## Pr<sub>2</sub>LiS<sub>3</sub>H [Immm, #71]
PBEsol+SOC results
density of states within about 0.2 eV of the Fermi energy: 2.265 states/eV per atom
maximum spin magnetic moment on a single atom: 1.872 μ_B
largest orbital moment magnitude on any atom: 1.711 μ_B

## TiCrC2 [R3m]
r2SCAN+rVV10 results
density of states within about 0.2 eV of the Fermi energy: 0.070 states/eV per atom

## Co2FeSi [Fm-3m], +1.5% biaxial strain in the (001) plane
PBEsol results
density of states within about 0.2 eV of the Fermi energy: 1.156 states/eV per atom
average electron speed at the Fermi level: 2.186 10⁵ m/s
spin polarisation in the vicinity of the Fermi level: -67.49 %
maximum spin magnetic moment on a single atom: 2.729 μ_B
strain energy E<sub>s</sub>: 3.814 meV/atom
mean in-plane stress σ<sub>∥</sub> (positive = tensile): 3.527 GPa
observed: unstrained Co2FeSi (L2_1 full Heusler, Fm-3m): ordered moment 2.6 μB (for Fe, 300 K, XMCD at L2)

## IrSrGe<sub>2</sub> [R-3m, #166]
vdW-DF3-opt1 results
density of states within about 0.2 eV of the Fermi energy: 0.573 states/eV per atom
average electron speed at the Fermi level: 4.243 10⁵ m/s

## SnNiO<sub>2</sub> [P6<sub>3</sub>/mmc, #194]
LDA+SOC results
remark: not the ground state
density of states within about 0.2 eV of the Fermi energy: 0.647 states/eV per atom
maximum spin magnetic moment on a single atom: 1.055 μ_B
largest orbital moment magnitude on any atom: 0.101 μ_B

## MoHfS<sub>3</sub>Te [P3m1, #156], at 1 GPa
r2SCAN results
density of states within about 0.2 eV of the Fermi energy: 0.532 states/eV per atom

## SnCuAu<sub>2</sub> [R3m, #160]
rev-vdW-DF2 results
density of states within about 0.2 eV of the Fermi energy: 0.347 states/eV per atom
average electron speed at the Fermi level: 9.735 10⁵ m/s

## PbSiGe2 [C2/m]
r2SCAN results
density of states within about 0.2 eV of the Fermi energy: 0.060 states/eV per atom

## Zn<sub>3</sub>Ni<sub>2</sub>Rh [P4/mmm, #123]
PBEsol+SOC results
density of states within about 0.2 eV of the Fermi energy: 0.354 states/eV per atom

## Rh<sub>2</sub>Mo [Immm, #71]
r2SCAN results
density of states within about 0.2 eV of the Fermi energy: 1.026 states/eV per atom
average electron speed at the Fermi level: 4.023 10⁵ m/s

## ZnMgSr [P4/nmm, #129]
PBEsol results
density of states within about 0.2 eV of the Fermi energy: 0.676 states/eV per atom

## Zn<sub>2</sub>CaBaGe<sub>2</sub> [P-3m1, #164]
HSE06 results
density of states within about 0.2 eV of the Fermi energy: 0.128 states/eV per atom

## Ca2MgSnN [P4/mmm]
r2SCAN results
remark: doubtful
density of states within about 0.2 eV of the Fermi energy: 0.366 states/eV per atom

## TiSe3 [P21/m], +2.4% shear strain between [010] and [100]
rVV10 results
density of states within about 0.2 eV of the Fermi energy: 0.192 states/eV per atom
strain energy E<sub>s</sub>: 0.759 meV/atom
shear stress τ: 0.475 GPa

## Cu [Fm-3m], +1.5% biaxial strain in the (110) plane
r2SCAN results
density of states within about 0.2 eV of the Fermi energy: 0.288 states/eV per atom
average electron speed at the Fermi level: 11.36 10⁵ m/s
orientationally averaged unscreened plasma frequency: 9.189 eV
ρ<sub>0λ</sub> averaged over transport directions: 6.661 10⁻¹⁶ Ω m²
strain energy E<sub>s</sub>: 4.832 meV/atom
mean in-plane stress σ<sub>∥</sub> (positive = tensile): 4.140 GPa
observed: unstrained Cu (Fm-3m): plasma energy 8.4 eV (300 K, infrared Drude fit)

## Ti2Pt2Pd2InAl [P-4m2]
LDA results
density of states within about 0.2 eV of the Fermi energy: 0.781 states/eV per atom

## CuLaO<sub>3</sub> [R-3c, #167], [11-20] axis strained uniaxially by +1.2%
WC results
density of states within about 0.2 eV of the Fermi energy: 0.275 states/eV per atom
strain energy E<sub>s</sub>: 0.239 meV/atom
uniaxial stress σ (positive in tension): 1.249 GPa

## PdFe [I4<sub>1</sub>/amd, #141], (001) in-plane biaxial strain of +1%, no out-of-plane cell relaxation
PBEsol results
density of states within about 0.2 eV of the Fermi energy: 1.053 states/eV per atom
average electron speed at the Fermi level: 2.803 10⁵ m/s
spin polarisation in the vicinity of the Fermi level: -73.43 %
maximum spin magnetic moment on a single atom: 2.978 μ_B
strain energy E<sub>s</sub>: 3.433 meV/atom
mean in-plane stress σ<sub>∥</sub> (positive = tensile): 4.007 GPa
observed: unstrained PdFe (CuAu type, P4/mmm): ordered moment 2.9 μB (for Fe, ordered state)

## PdAu4Sn [C2/m], +2.25% biaxial strain in the (010) plane, other dimensions held
r2SCAN results
density of states within about 0.2 eV of the Fermi energy: 0.336 states/eV per atom
strain energy E<sub>s</sub>: 14.80 meV/atom
mean in-plane stress σ<sub>∥</sub> (positive = tensile): 5.544 GPa

## Cu<sub>4</sub>AuEr [F-43m, #216], biaxially strained by +2.4% in the (001) plane
HSE06 results
density of states within about 0.2 eV of the Fermi energy: 0.392 states/eV per atom
spin polarisation in the vicinity of the Fermi level: -19.00 %
maximum spin magnetic moment on a single atom: 3.064 μ_B

## L21 GaCo<sub>2</sub>Ti
r2SCAN-L results
density of states within about 0.2 eV of the Fermi energy: 0.372 states/eV per atom
average electron speed at the Fermi level: 3.375 10⁵ m/s
spin polarisation in the vicinity of the Fermi level: 90.77 %
maximum spin magnetic moment on a single atom: 0.668 μ_B

## SnCuTa [P6<sub>3</sub>/mmc, #194]
HSE06 results
density of states within about 0.2 eV of the Fermi energy: 0.575 states/eV per atom

## Mo<sub>2</sub>SrSi<sub>2</sub>C [P4/mmm, #123]
SOGGA11 results
density of states within about 0.2 eV of the Fermi energy: 0.506 states/eV per atom
G<sub>VRH</sub>: 91.80 GPa
Hill Young's modulus E<sub>H</sub>: 221.8 GPa
elastic stiffness constant C<sub>11</sub>: 324.8 GPa
elastic stiffness constant C<sub>12</sub>: 79.34 GPa
elastic stiffness constant C<sub>13</sub>: 52.22 GPa

## Ti2NiB2 [Cmmm]
r2SCAN results
density of states within about 0.2 eV of the Fermi energy: 0.611 states/eV per atom

## VBaN<sub>3</sub> [Cmcm, #63]
r2SCAN+SOC results
density of states within about 0.2 eV of the Fermi energy: 0.149 states/eV per atom

## Zr<sub>2</sub>Hf [P-62m, #189]
PBEsol results
density of states within about 0.2 eV of the Fermi energy: 1.005 states/eV per atom

## YSi<sub>2</sub> [I4/mmm, #139]
HSE03 results
density of states within about 0.2 eV of the Fermi energy: 0.300 states/eV per atom
average electron speed at the Fermi level: 9.029 10⁵ m/s

## SnPdPtMg [Pmmm, #47]
SCAN results
density of states within about 0.2 eV of the Fermi energy: 0.364 states/eV per atom
average electron speed at the Fermi level: 8.384 10⁵ m/s

## Mn<sub>4</sub>NiCo<sub>3</sub> [Im-3m, #229]
HSE06 results
density of states within about 0.2 eV of the Fermi energy: 0.718 states/eV per atom
spin polarisation in the vicinity of the Fermi level: -68.17 %
maximum spin magnetic moment on a single atom: 3.788 μ_B

## CuAg [Pm-3m, #221], lattice parameters set to PdCu values
LDA results
density of states within about 0.2 eV of the Fermi energy: 0.261 states/eV per atom
average electron speed at the Fermi level: 13.22 10⁵ m/s

## InAg<sub>2</sub>PdCo [P3m1, #156], (0001) in-plane biaxial strain of +2.4%, no out-of-plane cell relaxation
r2SCAN results
density of states within about 0.2 eV of the Fermi energy: 0.500 states/eV per atom
spin polarisation in the vicinity of the Fermi level: -25.60 %
maximum spin magnetic moment on a single atom: 2.116 μ_B
strain energy E<sub>s</sub>: 13.90 meV/atom
mean in-plane stress σ<sub>∥</sub> (positive = tensile): 4.764 GPa

## ZnRuY<sub>2</sub> [P4/mmm, #123]
vdW-DF-cx results
density of states within about 0.2 eV of the Fermi energy: 0.669 states/eV per atom